Formula & Symmetry & Method & Remark & Computed E_gap [eV] & measured \\
\hline
Ag22Cd14Zn8S9 & P-4m2 & r2SCAN+rVV10 & - & 0.0 & - \\
Y2SnSe4 & #166 & HSE06 & - & 1.5 & - \\
K2NiC25N(PF6)F4 & #1 & HSE06 & - & 0.3 & - \\
Mn2NF & #164 & r²SCAN & - & 0.0 & - \\
Cd4AlPTe4 & #4 & r2SCAN+rVV10 & - & 1.3 & - \\
Mn2CoGa & #123 & r²SCAN & - & 0.0 & Mn2CoGa (F-43m): band gap = 0 eV (metallic, no gap) \\
ZnInHfN3 & #4 & r²SCAN & - & 1.9 & - \\
rock-salt PbSe & Fm-3m & r2SCAN+rVV10 & without spin-orbit coupling & 0.6 & band gap = 0.26 eV (halite, 298 K) \\